crystal	symmetry	case	expt.	method	remark	result
IrCaSi3	I4mm	-	-	r2SCAN meta-GGA	-	density 6.08 g/cm³; energy above competing phases -3 meV/atom; cohesive energy 5.30 eV/atom; states at Fermi level 0.36 per eV per atom
solid solution of 47 mol% GaAs in InAs, Mg-doped at a level of 10^19.2 cm⁻³, grown under hydrogen (10^−1 bar, 500 °C, anion share 0.8) and thermally annealed at 400 °C	-	-	-	our DFT code (r²SCAN)	-	log10 of the holes per cm³ 19.20; log10 of the compensating charge per cm³ 14.25; log10 of the solubility per cm³ 19.09; supersaturation 0.0322 eV
C: diamond with 4 H added, in charge state −1, structure 424cf7	-	-	-	our DFT code (PBEsol)	-	energy from the start -3.76 eV
rhombohedral lanthanum oxide fluoride	-	-	-	r²SCAN+rVV10	-	net magnetic moment 0.00 μB/atom
NdNiCuSi2	I-4m2	-	-	r2SCAN meta-GGA	-	density 6.72 g/cm³; energy above competing phases 7 meV/atom; states at Fermi level 0.38 per eV per atom
2H-MoTe2	P63/mmc	-	smallest direct gap 1.03 eV (room-temperature photoluminescence)	HSE06 hybrid DFT	-	calculated least direct gap 1.40 eV
TaSe2Br2	P-1	-	-	r²SCAN+rVV10	-	volume 26.0 Å³/atom
α-copper(I) gallium oxide	-	-	-	r²SCAN+rVV10	-	net magnetic moment 0.00 μB/atom
SnRe47	P-62m	-	-	r2SCAN meta-GGA	-	calculated band gap 0.00 eV
SiC: 4H-SiC with 2 O and 1 H added, structure 18fb96	-	-	-	our DFT code (PBEsol)	-	energy from the start -0.80 eV
Th2Ge	I4/mcm	(211) surface	-	r2SCAN meta-GGA	-	work function 3.44 eV
niobium(III) nitride	Fm-3m	(311) facet	-	r²SCAN+rVV10	perhaps lowered by a distortion	surface energy 2.15 J/m2
Ga3InAs4 under +1.35% strain	-	-	-	VASP (HSE06, coarse mesh)	-	log10 of the direct hole Auger coefficient Cp -28.07 cm⁶/s; height of the lowest X or L valley 0.582 eV
crystal of ZnTe with silver doping of 10^19.7 per cm³, thermally annealed at 700 °C following 1000 °C growth at anion share 0.9 under hydrogen at 10^0 bar	-	-	-	VASP (PBEsol with hybrid band edges)	-	log10 of the holes per cm³ 18.92; log10 of the compensating charge per cm³ 18.91; supersaturation -0.111 eV
CoThGe3	I4mm	(100) facet	-	RPBE	-	barrier to splitting gaseous H2 in RPBE 0.37 eV
Cd3Na2Cl8	R-3m	-	-	HSE06 hybrid DFT	-	calculated least direct gap 5.09 eV
Ni4MgCe	F-43m	-	-	r²SCAN+rVV10	-	volume 13.9 Å³/atom
GaIr3Ba4	P-3m1	(10-10) facet	-	r2SCAN meta-GGA	-	work function 1.93 eV
OsRe4TiN2	P-3m1	(0001) facet	-	RPBE	-	adsorption energy of S by RPBE -1.29 eV
PtMgLiSb	F-43m	compare: mixture	-	PBEsol against the same mixture	-	energy in PBEsol above the mixture of its competing phases 83 meV per atom
50% BP-alloyed BAs:Si (N_Si = 10^17.5 cm⁻³, T_growth = 900 °C, anion share = 0)	-	-	-	our DFT code (r²SCAN)	-	log10 of the holes per cm³ 17.40; acceptor level 0.0608 eV; supersaturation -0.575 eV
Ir3Zr5B	P6_3/mcm	(10-10) facet	-	r2SCAN meta-GGA	-	work function 4.34 eV
Cd2SbPO6	Cmc21	-	-	a learned potential, on a structure that the potential relaxed and DFT didn't	-	volume by a learned potential, on a structure that it relaxed and DFT didn't 13.31 Å³ per atom; formation energy by a learned potential, on a structure that it relaxed and DFT didn't -1.909 eV per atom; energy above rivals by a learned potential, on a structure that it relaxed and DFT didn't -2 meV per atom
Al4CON2	Pm	-	-	HSE06 hybrid DFT	-	calculated least direct gap 2.52 eV; density 3.17 g/cm³; energy above competing phases 98 meV/atom